Calculated properties

DFT (LDA) gives TiSiN2O [Cc] a theoretical direct band gap of 2.551 eV.
DSH gives Cd2InGa3O8 [R-3m] (on the lattice of Zn2InGa3O8) a theoretical direct band gap of 4.832 eV.
LAK gives AlBN2 [Pmn21] (at 8 GPa) a theoretical direct band gap of 5.641 eV.
DD-r2SCANH predicts that zincblende BeO (+1.5% (001) biaxial strain) has a theoretical direct band gap of 11.16 eV. In the lab, unstrained BeO (wurtzite, P63mc) shows a band gap of 10.6 eV.